Calculations on CaCl₂ (R3̄m) with r2SCAN+rVV10 yield an E_form of -2.8 eV/atom. Measurements on CaCl2 (Pnnm) find a formation enthalpy of -795.4 kJ/mol (298 K). Calculations on TlAuTe (P213) with DFT-HSE06 yield a computed VBM–CBM gap of 1.1 eV. With r2SCAN+rVV10, we obtain for CsZn4P3 (P4/mmm) a D_calc of 4.82 g/cc, an energy above the lowest-energy combination of other phases of -50 meV per atom and an atomization energy per atom of 2.69 eV/atom. With DFT-r2SCAN, we obtain for Zr₅HgSb₃ (P6₃/mcm) an energy released on H₂ uptake of 0.98 eV per molecule and a H₂ mass uptake (step 1) of 0.39 %. Calculations on KYGeS4 (P21) with HSEsol yield a computed direct band gap of 3.50 eV, a D_calc of 3.13 g/cc and an energy above the lowest-energy combination of other phases of -24 meV per atom. Experiment gives it a band gap of 3.15 eV. With DFT-r2SCAN, we obtain for V₂Fe₅ (P6/mmm) a site magnetic moment (max.) of 2.72 Bohr magnetons, a magnetization of 1.02 T and a Fermi-level spin polarization magnitude of 42 %. Calculations on LuScB₄ (P6/mmm) with DFT-r2SCAN yield an E_form of -0.8 eV/atom. Calculations on KBa₂OsO₆ (P2₁/c) with DFT-r2SCAN yield a D_calc of 6.14 g/cc, an energy above the lowest-energy combination of other phases of 1 meV per atom, an atomization energy per atom of 5.13 eV/atom and an electronic DOS g(E_F) of 0.27 per eV per atom. Calculations on Ba₂OTe (P4/nmm) with DFT-PBE yield a volume of 33 Å3/atom. In the lab, it shows a volume of 31.49 Å³/atom (200 K, diffraction). With r2SCAN+U, we obtain for LiCrF₄ (P2₁/c) an E_form of -3.1 eV/atom. With DFT-r2SCAN, we obtain for LiGaSi2O6 (Ibam) a volume of 13 Å3/atom. When LiGaSi2O6 (P21/c) is measured, the volume is 10.06 Å³/atom (225 K, diffraction). Calculations on Y₂B₄O₈(C₂O₄) (P1̄) with DFT-r2SCAN yield a volume of 12 Å3/atom. Calculations on Mn₂Sb₂Te₅ (P3̄m1) with r2SCAN+rVV10 yield an E_form of -0.3 eV/atom. With DFT-PBE, we obtain for Zr4Ni5Sn4 (R3m) an E_form of -0.6 eV/atom. Calculations on ScMgCuP₂ (P3m1) with DFT-r2SCAN yield a compression modulus of 63 GPa. Calculations on Rb₂Sr(O₂)₂He (I4̄2d) with DFT-r2SCAN yield an ion-clamped dielectric constant (r²SCAN) of 2.60. With DFT-r2SCAN, we obtain for B-type Pm₂O₃ a volume of 15 Å3/atom. With PBE+D3, we obtain for (SF3)(AsF6) (P63) a D_calc of 2.61 g/cc. With DFT-r2SCAN, we obtain for ClO₂F₃ (Pnma) an E_form of -0.2 eV/atom. Calculations on K₃Cr₄F₁₂ (P2/c) with r2SCAN+U+rVV10 yield a net magnetization of 0.8 μB/atom. With DFT-r2SCAN, we obtain for EuAl₂H₈ (P1̄) an E_form of -0.3 eV/atom. Calculations on Li₈Bi₂O₇ (Cm) with DFT-PBEsol yield an E_form of -1.7 eV/atom. With DFT-r2SCAN, we obtain for AlPO4 (P63) a computed VBM–CBM gap of 6.4 eV. Experiment gives AlPO4 (phase not stated) an optical gap of 8.1 eV. With DFT-r2SCAN, we obtain for Heusler Rh₂MnSn a magnetization of 0.96 T, a Fermi-level spin polarization magnitude of 64 % and an energy by which FM order is favored over the best competing order of 38 meV per magnetic atom. As measured, it has a saturation moment per atom of 0.775 μB (Heusler, 5 K).